Al1 Co4 Mn2 Si1 (P4/mmm) by r²SCAN => maximum local magnetic moment 3.08 μB, volume magnetization μ0M 1.18 T, absolute spin polarisation at the Fermi level 92 %, energy advantage of parallel spin alignment over the best alternative arrangement 75 meV per magnetic atom
Mn1 Se1 (Cm) by r2SCAN+rVV10 => maximum local magnetic moment 4.25 μB, volume magnetization μ0M 0.00 T, energy advantage of parallel spin alignment over the best alternative arrangement -155.5 meV per magnetic atom
F6 Fe2 Na1 (C2/m) by PBE => maximum local magnetic moment 3.65 μB, volume magnetization μ0M 0.00 T, energy advantage of parallel spin alignment over the best alternative arrangement -12 meV per magnetic atom
LiNi3O4 (Pm-3m) by r²SCAN => maximum local magnetic moment 1.43 μB, volume magnetization μ0M 0.00 T, absolute spin polarisation at the Fermi level 0.0 %, energy advantage of parallel spin alignment over the best alternative arrangement -25 meV per magnetic atom
GdPtCu3Zn (R3m) by r2SCAN+rVV10 => maximum local magnetic moment 7.06 μB, volume magnetization μ0M 0.00 T, absolute spin polarisation at the Fermi level 0.0 %, energy advantage of parallel spin alignment over the best alternative arrangement -6 meV per magnetic atom
Eu2PO3N (P-3m1) by r2SCAN+rVV10 => maximum local magnetic moment 6.83 μB, volume magnetization μ0M 1.64 T, absolute spin polarisation at the Fermi level 100 %, energy advantage of parallel spin alignment over the best alternative arrangement 5 meV per magnetic atom
Cu1 F2 O2 Si1 (Cmcm) by r2SCAN+rVV10 => maximum local magnetic moment 0.71 μB, volume magnetization μ0M 0.00 T, energy advantage of parallel spin alignment over the best alternative arrangement -15 meV per magnetic atom
EuTcH8 (Amm2) by r²SCAN => maximum local magnetic moment 6.62 μB, volume magnetization μ0M 0.10 T, absolute spin polarisation at the Fermi level 6 %, energy advantage of parallel spin alignment over the best alternative arrangement -26 meV per magnetic atom
NpMoB4 (Pbam) by r²SCAN (remark: the magnetic order is undecided) => maximum local magnetic moment 3.04 μB, volume magnetization μ0M 0.00 T, absolute spin polarisation at the Fermi level 0.0 %, energy advantage of parallel spin alignment over the best alternative arrangement -40 meV per magnetic atom
F3 Fe1 H1 O1 Rb1 (Pnma) by r²SCAN => maximum local magnetic moment 3.91 μB, volume magnetization μ0M 0.00 T, energy advantage of parallel spin alignment over the best alternative arrangement -149.8 meV per magnetic atom
Fe2WO6 (Pbcn) by r²SCAN => maximum local magnetic moment 3.81 μB, volume magnetization μ0M 0.00 T, energy advantage of parallel spin alignment over the best alternative arrangement -157 meV per magnetic atom
AcCrAsH (P4/nmm) by r²SCAN => maximum local magnetic moment 3.53 μB, volume magnetization μ0M 0.00 T, absolute spin polarisation at the Fermi level 0.0 %, energy advantage of parallel spin alignment over the best alternative arrangement -563 meV per magnetic atom
B2 Gd1 Rh6 Sn1 (Fm-3m) by r²SCAN => maximum local magnetic moment 7.03 μB, volume magnetization μ0M 0.52 T, absolute spin polarisation at the Fermi level 19 %, energy advantage of parallel spin alignment over the best alternative arrangement 7 meV per magnetic atom
Cl4 Fe1 Tl1 (I41/a) by PBE => maximum local magnetic moment 3.62 μB, volume magnetization μ0M 0.00 T, energy advantage of parallel spin alignment over the best alternative arrangement -7 meV per magnetic atom
As1 La3 Sb3 Yb2 (P63/mcm) by r²SCAN => maximum local magnetic moment 0.03 μB, volume magnetization μ0M 0.02 T, absolute spin polarisation at the Fermi level 36 %
Sr2Co2O5 (Ima2) by r²SCAN (remark: the magnetic order is undecided) => maximum local magnetic moment 2.67 μB, volume magnetization μ0M 0.09 T, absolute spin polarisation at the Fermi level 56 %, energy advantage of parallel spin alignment over the best alternative arrangement -71 meV per magnetic atom [experiment: ordered moment 3.12 μB (for Co, give or take 0.13, the larger of two, on the octahedral site, at 10 K, by neutron diffraction, on a powder)]
Cr1 Cu1 F6 (P-31c) by r2SCAN+U => maximum local magnetic moment 2.18 μB, volume magnetization μ0M 0.14 T, energy advantage of parallel spin alignment over the best alternative arrangement -154 meV per magnetic atom
B2 C1 Ce1 (R-3m) by r²SCAN => maximum local magnetic moment 0.61 μB, volume magnetization μ0M 0.00 T, absolute spin polarisation at the Fermi level 0.0 %, energy advantage of parallel spin alignment over the best alternative arrangement -10 meV per magnetic atom
Li1 Ni1 O2 (I41/amd) by r2SCAN+U => maximum local magnetic moment 1.19 μB, volume magnetization μ0M 0.35 T, absolute spin polarisation at the Fermi level 100 %, energy advantage of parallel spin alignment over the best alternative arrangement 14 meV per magnetic atom
dorallcharite (TlFe3(SO4)2(OH)6) by r²SCAN (remark: the magnetic order is undecided) => maximum local magnetic moment 3.95 μB, volume magnetization μ0M 0.21 T, energy advantage of parallel spin alignment over the best alternative arrangement -97 meV per magnetic atom
Sr2TaMoO6 (I4/m) by HSE06 => maximum local magnetic moment 1.57 μB, volume magnetization μ0M 0.00 T, energy advantage of parallel spin alignment over the best alternative arrangement -74 meV per magnetic atom
Fe2 O9 Te3 (P63/m) by r2SCAN+U => maximum local magnetic moment 3.95 μB, volume magnetization μ0M 0.00 T, energy advantage of parallel spin alignment over the best alternative arrangement -13 meV per magnetic atom [experiment: Fe2 O9 Te3 (phase not stated): ordered moment 4.6 μB (for Fe, helical structure, plane normal along c, neutron diffraction)]
Ba2PtN2 (I4/mmm) by r²SCAN => maximum local magnetic moment 0.49 μB, volume magnetization μ0M 0.00 T
Cr2 K1 O3 (R-3m) by r²SCAN => maximum local magnetic moment 2.90 μB, volume magnetization μ0M 0.00 T, absolute spin polarisation at the Fermi level 0.0 %